Computed values

| crystal | space group | case | method | remark | result | lab value |
|---|---|---|---|---|---|---|
| Al4N3P | P3m1 | at 12 GPa | r2SCAN | - | electronic DOS in a window of about ±0.2 eV centered on the Fermi energy 0.040 states/eV per atom | - |
| rhombohedral BFO | - | - | PET-OMat-S (machine-learned potential) | - | atomic volume 12.9 A^3/atom | volume 12.40 Å³/atom (10 K, diffraction) |
| Co2Si (dicobalt silicide) | #189 | - | revTPSS | - | magnetic moment per atom 0.61 Bohr magnetons per atom | - |
| BaSr4N2S2 | C2/m | - | PBEsol | - | bulk modulus B 51 GPa | - |
| InZr3Hf2 | #123 | - | MS-B86bl | - | electronic DOS in a window of about ±0.2 eV centered on the Fermi energy 1.214 states/eV per atom | - |
| Al2InAu3 | #123 | - | r2SCAN+rVV10 | - | atomic volume 17.6 A^3/atom | - |
| ordered CsNa1.5Li0.5As0.5P0.5 | #6 | - | PBEsol | - | enthalpy of formation -0.36 eV/atom | - |
| GaCaSiN | #129 | - | r2SCAN | - | electronic DOS in a window of about ±0.2 eV centered on the Fermi energy 0.129 states/eV per atom | - |
| TiYSi | #129 | - | r2SCAN | - | ρ_0λ along c 25.57 10⁻¹⁶ Ω m² | - |
| MgBa2F6 | #164 | - | r2SCAN | - | enthalpy of formation -4.07 eV/atom | - |
| BaAu3B2 | P6/mmm | - | PBEsol | without LO-TO splitting | ω_max(Γ) 410 cm-1 | - |
| Sn2Co2Ba | #139 | lattice parameters set to BaIr2Sn2 values | r2SCAN+rVV10 | - | magnetic moment per atom 0.60 Bohr magnetons per atom | - |
| RuNbTaN3 | #38 | - | r2SCAN | - | electronic DOS in a window of about ±0.2 eV centered on the Fermi energy 0.268 states/eV per atom; free-carrier plasma energy averaged over all directions 3.307 eV; mean ρ_0 × λ over crystal directions 21.35 10⁻¹⁶ Ω m² | - |
| ordered Mg0.4Cd0.2Zn0.4S | #119 | - | r2SCAN | - | directionally averaged hole effective mass (harmonic mean) 0.638 m_e | - |
| PtPdSr2 | #160 | - | HSE12 | - | electronic DOS in a window of about ±0.2 eV centered on the Fermi energy 0.549 states/eV per atom; average Fermi velocity 3.090 10⁵ m/s; G_H 8.64 GPa; Young's modulus (Voigt–Reuss–Hill average) 23.22 GPa; elastic tensor component C11 63.04 GPa; elastic tensor component C12 40.23 GPa | - |
| VAu3S3Se | #160 | - | HSE06 | - | atomic volume 25.9 A^3/atom | - |
| ordered PbGe0.5Sn0.5 | #156 | - | PET-OMAD-S (machine-learned potential) | - | G_H 13.53 GPa; Young's modulus (Voigt–Reuss–Hill average) 36.13 GPa; elastic tensor component C11 54.77 GPa; elastic tensor component C12 28.26 GPa; elastic tensor component C13 24.48 GPa; elastic tensor component C33 64.33 GPa | - |
| Ru3Cu | Pmmm | - | HSE06 | - | enthalpy of formation 0.28 eV/atom | - |
| Mo2ZrTaP4 | #38 | - | BEEF-vdW | - | electronic DOS in a window of about ±0.2 eV centered on the Fermi energy 0.329 states/eV per atom | - |
| InAuPtBa | #160 | - | r2SCAN | - | atomic volume 26.7 A^3/atom | - |
| Ta2HfC3 | #164 | - | LDA | - | atomic volume 13.0 A^3/atom | - |
| GaNaGeBrCl5 | #1 | - | HSE06 | - | computed minimum direct band gap 3.813 eV | - |
| RuMo2V3 | #123 | - | r2SCAN | - | ρ_0λ along c 8.854 10⁻¹⁶ Ω m² | - |
| Mn3V2Si | #166 | - | PBEsol | - | elastic tensor component C13 160.8 GPa; elastic tensor component C33 442.4 GPa; elastic tensor component C44 119.1 GPa; highest spin magnetic moment among all atomic sites 0.648 μB; Hill-averaged Poisson ratio 0.310; longitudinal wave velocity of the polycrystalline aggregate 7.430 km/s | - |
| B2Al2P3As | #156 | - | LDA | doubtful | relative permittivity ε_r (electronic contribution, averaged over directions) 10.11; n_∞ (orientational average) 3.180 | - |
| W2Y2Se9 | #2 | - | r2SCAN | - | directionally averaged hole effective mass (harmonic mean) 0.970 m_e | - |
| Pd2HfMg | #225 | (111)-plane biaxial strain: +3% | LDA | - | electronic DOS in a window of about ±0.2 eV centered on the Fermi energy 0.591 states/eV per atom; average Fermi velocity 5.893 10⁵ m/s; strain energy E_s 22.25 meV per atom; average in-plane normal stress (+ tensile, − compressive) 7.070 GPa | - |
| Ge2N2O | #44 | (001)-plane biaxial strain: +0.8% | MACE-MPA-0+D3(BJ) (machine-learned potential) | - | atomic volume 13.8 A^3/atom | unstrained Ge2N2O (Cmc21): volume 13.68 Å³/atom (diffraction) |
| Ba2CdF6 | Immm | - | r2SCAN | - | atomic volume 17.3 A^3/atom | - |
| N2S3O | #9 | - | HISS+SOC | - | computed E_gap 3.32 eV | - |
| TaLaCa2O6 | #148 | - | optB88-vdW | - | atomic volume 14.6 A^3/atom | - |
| In2ZnSc | #123 | - | r2SCAN | - | enthalpy of formation -0.39 eV/atom | - |